compound, symmetry, system, theory, remark, result, experiment
Nb4Ba3KO12, P4/mmm, "N replacing O (N(O)) (site 3 of 3), on 1 of 24 sublattice sites", PBEsol, doubtful, energy of substitution 2.94 eV, -
Al6P2As3Sb, P3m1, "neutral P-on-As antisite (site 3 of 3), 48-atom cell, from the pure elements", MS0, doubtful: it includes the strain energy of another functional's geometry, E_form -0.29 eV, -
LaH2I, R-3m, -, r2SCAN+D3(BJ), -, formation enthalpy -1.22 eV per atom, -
thortveitite (Sc2Si2O7), -, "Pd replacing Sc (Pd(Sc)), x_Pd = 25%", DSH, doubtful, calculated largest gap near EF 4.008 eV, -
Rh5W, P-62m, "(10-10) slab, 16.3 Å thick film", PBEsol, -, surface energy per unit area 3.06 J/m2, -
IrPd3Ge2Si2, Pm, "As substituting for Ge (site 2 of 2), 12.5% As", HSE06, -, D(E) averaged from about 0.4 eV below to about 0.4 eV above EF 0.200 states/eV per atom, -
CoCl3, -, "neutral Cl vacancy (V(Cl)) in a sheet, calculated in a cell of 32 atoms", PBEsol+SOC, -, net spin magnetic moment per cell 2.998 μB; maximum site-projected spin moment 1.308 μB; maximum absolute local orbital moment 0.119 μB, -
CrB4, Immm, -, PET-OMat-S (machine-learned potential), -, shear modulus (VRH average) 247.3 GPa; Young's modulus (Voigt–Reuss–Hill average) 570.6 GPa; νH 0.154; polycrystalline P-wave velocity 11.91 km/s; transverse elastic wave velocity in the polycrystal 7.617 km/s; ΘD (elastic) 1277 K, -
FeMnGe, Pnma, "(100) slab, 12.8 Å thick film", vdW-DF-cx, doubtful: it includes the strain energy of another functional's geometry, surface energy per unit area 2.57 J/m2, -
SnCuPdNi, F-43m, -, WC, doubtful: it includes the strain energy of another functional's geometry, formation energy referenced to the Fm-3m phases of Ni2CuSn and Pd2CuSn 44.29 meV per atom, -
RuCo2Ag, P3m1, "(11-20) surface, 3.9 Å film", r2SCAN, -, D(E) averaged from about 0.2 eV below to about 0.2 eV above EF 0.731 states/eV per atom; spin polarization near the Fermi level -49.10 %; maximum site-projected spin moment 2.193 μB, -
Al12Mn, Im-3, -, r2SCAN, -, D(E) averaged from about 0.4 eV below to about 0.4 eV above EF 0.275 states/eV per atom, -
Ga2Ag2STe3, C2, "As replacing Te (As(Te)) (site 1 of 2), on 1 of 12 sublattice sites", optPBE-vdW, "doubtful: the moment doesn't fit the electron count, so bands are partly filled on this k-mesh", calculated largest gap near EF 0.340 eV; calculated gap between the highest occupied and lowest unoccupied levels 0.000 eV, -
6H-RuBaO3, -, "Rb replacing Ba (Rb(Ba)) (site 1 of 2), on 1 of 6 sublattice sites", SevenNet-0 (machine-learned potential), -, energy of substitution 2.95 eV, -
cassiterite (SnO2), -, -, HSE06, -, calculated lowest direct band-gap energy E_dir 2.902 eV, band gap = 3.5 eV (n-type electrode)
wolframite-type MoZnO4, -, "Se replacing Zn (Se(Zn)), on 1 of 4 sublattice sites", BEEF-vdW, "doubtful: differences from other cells or methods may come from unequal k-meshes, smearings or other settings", maximum site-projected spin moment 0.011 μB, -
Rh2Ta, I4_1/amd, "(001) slab, 17.9 Å thick film", PBEsol, -, surface energy per unit area 2.90 J/m2, -
AlPdMgBa, R3m, "Pb replacing Al (Pb(Al)), on 1 of 8 sublattice sites", PET-OMAD-S (machine-learned potential), -, energy of substitution -0.06 eV, -
ZrTe, P-6m2, -, HSE06, -, D(E) averaged from about 0.4 eV below to about 0.4 eV above EF 0.162 states/eV per atom, -
NiHf6Te2, P31m, -, HISS, -, D(E) averaged from about 0.4 eV below to about 0.4 eV above EF 0.445 states/eV per atom, -
BeLiAs, P6_3mc, "(11-20) slab, 5.8 Å thick film", rev-vdW-DF2, doubtful: it includes the strain energy of another functional's geometry, surface energy per unit area 0.99 J/m2, -
GaInAgLa, F-43m, -, PBEsol, -, formation enthalpy -0.42 eV per atom, -
Rh2V3Ta3, R32, "neutral Ta vacancy (Vac(Ta)), 32-atom supercell, referenced to the pure elements", r2SCAN+SOC, -, E_form 3.76 eV, -
PdRh8, I4/mmm, -, PBEsol, -, D(E) averaged from about 0.2 eV below to about 0.2 eV above EF 1.422 states/eV per atom; shear modulus (VRH average) 155.9 GPa; Young's modulus (Voigt–Reuss–Hill average) 395.2 GPa; elastic tensor component C11 510.4 GPa; elastic tensor component C12 134.3 GPa; elastic tensor component C13 205.9 GPa, -
In6PAs5, R3, -, HSE06, -, calculated bandgap energy 0.63 eV, -
AlNi5Se2, I4/mmm, -, r2SCAN+D3(BJ), -, D(E) averaged from about 0.2 eV below to about 0.2 eV above EF 0.502 states/eV per atom, -
GaTa2C MAX phase, -, "Pb replacing Ga (Pb(Ga)), on 1 of 8 sublattice sites", HSE06, -, D(E) averaged from about 0.4 eV below to about 0.4 eV above EF 0.305 states/eV per atom, -
MoWS3Se, -, "Sb replacing Se (Sb(Se)) in a sheet, on 1 of 6 sublattice sites", r2SCAN, doubtful, WF 5.50 eV, -
Cu2CeSi2, I4/mmm, "(100) slab, 8.1 Å thick film", PBEsol, -, WF 3.97 eV, -
NbTi2HfN4, P4mm, "neutral Ti vacancy (V(Ti)) (site 1 of 2), 32-atom supercell, referenced to the pure elements", optPBE-vdW, doubtful: it includes the strain energy of another functional's geometry, E_form 2.55 eV, -
HFeO2, P1, -, rev-vdW-DF2+U, -, maximum site-projected spin moment 4.227 μB, "HFeO2 (Pnma): ordered moment = 3.64 μB (for Fe, at 65 K, by neutron diffraction, on a powder)"
TiPtSe3Te, Cm, -, optB88-vdW, -, D(E) averaged from about 0.4 eV below to about 0.4 eV above EF 0.284 states/eV per atom, -